DFT results

Q: What does PW91 give for 2H-CSi?
A: The theoretical smallest direct gap is 3.923 eV.
In the lab, CSi (cubic, F-43m) shows a smallest direct gap of 6.0 eV (300 K).

Task: estimate the HSE06@PBE result for ordered Ga0.25Al0.75N in P-43m (biaxially strained by -3% in the (001) plane, cell otherwise fixed).
Answer: theoretical smallest direct gap 4.651 eV
Measurements on Ga0.25Al0.75N (alloy, wurtzite, P63mc) find a band gap of 5.25 eV (film, 300 K, deep-UV photoluminescence).

Task: estimate the HSEsol result for Al2GaN4Sc in P-42m.
Answer: theoretical smallest direct gap 4.692 eV

Task: estimate the HSEsol result for In2O3 in Fdd2.
Answer: theoretical smallest direct gap 1.876 eV
Experiment gives In2O3 (cubic bixbyite, Ia-3) an optical gap of 3.75 eV.

Q: What does GGA-PBE give for K4ZnP2 in R-3m (+1% biaxial strain in the (0001) plane)?
A: The theoretical smallest direct gap is 1.001 eV.

Q: What does GGA-PBE give for TiO2(B) in C2/m (+1.2% uniaxial strain along [010])?
A: The theoretical smallest direct gap is 2.868 eV.
Experimentally, unstrained TiO2 (anatase, I41/amd) has a smallest direct gap of 3.5 eV.

Q: What does HSE06 give for delafossite CuInO2 in R-3m (-2% axial strain in the [0001] direction)?
A: The theoretical smallest direct gap is 2.520 eV.

Q: What does PBE0@PBE give for zinc-blende GaN in F-43m (+1% uniaxial strain along [111])?
A: The theoretical smallest direct gap is 3.575 eV.
Measurements on unstrained GaN (cubic, F-43m) find a band gap of 3.23 eV (300 K).

Q: What does WC give for 2H-Si0.5Ge0.5?
A: The theoretical smallest direct gap is 0.379 eV.

Task: estimate the HSE06 result for ScPb2TaO6 in Amm2.
Answer: theoretical smallest direct gap 3.964 eV

Task: estimate the HSE06 result for KO6Ti2Y in Amm2.
Answer: theoretical smallest direct gap 4.284 eV

Task: estimate the HSE06 result for O8Si3Ti in C2/m (biaxially strained by +2.25% in the (010) plane).
Answer: theoretical smallest direct gap 3.657 eV

Task: estimate the PBEsol+D3(BJ) result for Se in P3121 (+1.5% biaxial strain in the (0001) plane).
Answer: theoretical smallest direct gap 0.298 eV
Experiment gives unstrained Se (P3221) a smallest direct gap of 1.95 eV (at an unstated temperature).

Q: What does PBE0+D3(BJ) give for MgZn3O4 in P3m1?
A: The theoretical smallest direct gap is 3.535 eV.
When Mg0.25Zn0.75O (alloy, wurtzite, P63mc) is measured, the band gap is 3.8 eV (film, 300 K, optical absorption).

Task: estimate the HSE06@PBE result for ClPSi in P1 (+1.6% strain along [001], no Poisson relaxation).
Answer: theoretical smallest direct gap 1.476 eV

Task: estimate the HSE06@PBE result for IS in Aea2 (cell parameters taken from SBr).
Answer: theoretical smallest direct gap 2.206 eV

Q: What does r2SCAN+D3(BJ)-ATM give for AsHLi4 in I41/a?
A: The theoretical smallest direct gap is 1.759 eV.

Task: estimate the GW (G0W0 from PBEsol) result for CaCl2-type O2Pt.
Answer: theoretical smallest direct gap 1.445 eV

Task: estimate the GGA-PBE result for ordered Zn0.75Cd0.25F2 in Pm-3m.
Answer: theoretical smallest direct gap 3.127 eV

Task: estimate the r²SCAN result for ordered Rb1.5Li0.5O in Pn-3m.
Answer: theoretical smallest direct gap 1.476 eV

Task: estimate the GW (G0W0 from LDA) result for zinc blende SZn in F-43m.
Answer: theoretical smallest direct gap 3.396 eV
Experiment gives SZn (F-43m) a band gap of 3.6 eV (β, 0 K).

Task: estimate the GW (G0W0 from PBE) result for cubic O3PbTi (input space group Pmmm, No. 47).
Answer: theoretical smallest direct gap 2.834 eV

Q: What does GGA-PBE give for SnSiO4 in Pmma?
A: The theoretical smallest direct gap is 2.141 eV.

Q: What does LDA (VWN) give for a two-dimensional (2D) nanosheet of SSn?
A: The theoretical smallest direct gap is 1.482 eV.